Computed values

Y-Cd-Pd-Ag compound Y4CdPdAg2 in P4/mmm, 1 + 1 superlattice by TM (remark: doubtful: it includes the strain energy of another functional's geometry) => formation enthalpy -0.40 eV per atom
A15 Nb3Si in Pm-3n by r2SCAN meta-GGA => lattice parameter a 5.095 Å, crystallographic density Dx 7.703 g/cm3, nearest-neighbor distance averaged over all atoms 2.623 Å, average distance d_avg from Nb to the 14 nearest atoms 2.961 Å [experiment: a = 5.091 Å (A15); Nb3Si (hexagonal): density 7.8 g/cm³]
ordered K0.5Rb0.5BrF in Cmme, 2 + 2 superlattice by r2SCAN meta-GGA => atomic volume 25.3 Å³ per atom
LaFI2, sheet by rev-vdW-DF2 => electron affinity χ 3.96 eV
SrNi2GaSi in P4/nmm by optB88-vdW (remark: doubtful: it includes the strain energy of another functional's geometry) => formation enthalpy -0.51 eV per atom
Ba-Mg-Co-Pt compound Ba2Mg4CoPt in C2/m, 2 + 2 superlattice by optB86b-vdW => theoretical band gap 0.00 eV
Cs4Cd4P2BiSb in P4mm, 1 + 1 superlattice by r2SCAN meta-GGA (remark: doubtful: the k-mesh, or the interpolation on it, may be too coarse) => lattice parameter a 4.788 Å, length of lattice vector c 17.73 Å
hafnium vanadium telluride (HfVTe4) in P-3m1, 2 + 2 superlattice by r²SCAN+D3(BJ) => magnetic moment 0.22 Bohr magnetons per atom
SrYO2I in I4mm by r2SCAN meta-GGA => mh* (harmonic average over directions) 2.889 m_e
3R-tungsten(IV) selenide by r²SCAN+rVV10 => atomic volume 20.7 Å³ per atom [experiment: WSe2 (P63/mmc): volume 20.15 Å³/atom (diffraction)]
Zn2VSe2S2 in C2, 1 + 1 superlattice by optB88-vdW => atomic volume 22.2 Å³ per atom
W8CoNi in P4/n, 2 + 2 superlattice by optPBE-vdW (remark: doubtful: it includes the strain energy of another functional's geometry) => formation enthalpy 0.21 eV per atom
magnesium zinc carbide (MgZnC) in P4/nmm, 1 + 1 superlattice by DFT-LDA => mh* (harmonic average over directions) 0.286 m_e, median energy of optical transitions 4.547 eV
Sc-Ti-Ni compound Sc3TiNi2 in P4/mmm by GGA-PBEsol => theoretical band gap 0.00 eV
Co-Ag-Cu compound CoAgCu4 in C2/m, 2 + 2 superlattice by HISS => magnetic moment 0.33 Bohr magnetons per atom
Sr-Ag-Mg compound Sr2AgMg in P21/m by r2SCAN meta-GGA => average distance d_avg from Sr to the 7 nearest atoms 3.550 Å
Al-Sn-Bi compound Al2SnBi2 in I4/mmm by r2SCAN meta-GGA (remark: doubtful: it relaxed to a cell whose proportions differ from the given one's by over 8%) => atomic volume 26.9 Å³ per atom
RbKO2 in C2/m, 2 + 2 superlattice by GGA-PBEsol => absorption edge at α = 10 μm⁻¹ 3.270 eV, R(589 nm) 8.200 %, refractive index n (λ = 589 nm) 1.802, optical constant k at λ = 589 nm 0.000, refractive index n (λ = 193 nm) 1.863, optical constant k at λ = 193 nm 0.405
strontium calcium magnesium hydride (SrCaMgH6) in P-3m1, 2 + 2 superlattice by GGA-PBEsol (remark: doubtful) => average electron effective mass 0.41 m_e
palladium platinum boride (PdPtB) in Pmn21, 1 + 1 superlattice by HSE06 hybrid DFT => atomic volume 12.8 Å³ per atom
osmium ruthenium nitride (OsRuN4) in P2/m, 1 + 1 superlattice by PET-OMat-S (machine-learned potential) => formation enthalpy 0.36 eV per atom
ordered Ga2Se1.5S0.5Te in Cm by SevenNet-l3i5 (machine-learned potential) => bulk modulus K 23 GPa
Nb-Ni-Pt compound NbNiPt in Pmmm, 1 + 1 superlattice by rMS-RPBEl => average DOS within approximately ±0.4 eV of the Fermi level 0.696 states/eV per atom
magnesium manganese selenide (MgMnSe2) in P4/nmm, 2 + 2 superlattice by r2SCAN meta-GGA (remark: not the ground state) => crystallographic density Dx 4.822 g/cm3, nearest-neighbor distance averaged over all atoms 2.729 Å, lattice parameter a 3.864 Å, length of lattice vector c 10.94 Å, average distance d_avg from Mg to the 6 nearest atoms 2.735 Å, average distance d_avg from Mn to the 6 nearest atoms 2.732 Å
Ti2Mo2S5Se3 in Cm by r²SCAN+D3(BJ) => theoretical band gap 0.00 eV
ordered AgIn0.5Ga0.5O2 in P2/c, 2 + 2 superlattice by mBEEF (remark: doubtful) => mh* (harmonic average over directions) 0.793 m_e
ε-Ag3Sn by r2SCAN meta-GGA => crystallographic density Dx 9.754 g/cm3, nearest-neighbor distance averaged over all atoms 2.952 Å, lattice parameter a 4.819 Å, lattice constant b 6.044 Å, length of lattice vector c 5.171 Å, average distance d_avg from Ag to the 12 nearest atoms 2.985 Å [experiment: density 9.93 g/cm³ (Cu3Ti type (oP8)), a = 2.99, c = 4.81 Å (on the paper's own axes)]
nickel antimonide (Ni3Sb) in Pm-3m by PET-OMat-S (machine-learned potential) => formation enthalpy -0.13 eV per atom [experiment: Ni3Sb (δ, Pmmn): formation enthalpy -75.3 kJ/mol]
zirconium iridium silicide (ZrIr2Si) in Cmcm by GGA-PBEsol => atomic volume 15.3 Å³ per atom
ordered Mo0.5W0.5Ge2 in Cmmm, 1 + 1 superlattice by r²SCAN-L => atomic volume 15.3 Å³ per atom
B2AsP in P-4m2, 4 + 4 superlattice by DD-PBE0 => median energy of optical transitions 6.636 eV
Sc-Ru-Co compound Sc2Ru3Co in R-3m by optB88-vdW => average DOS within approximately ±0.4 eV of the Fermi level 1.091 states/eV per atom, degree of spin polarisation around EF -15.10 %, largest single-site spin moment (m_max) 0.632 μ_B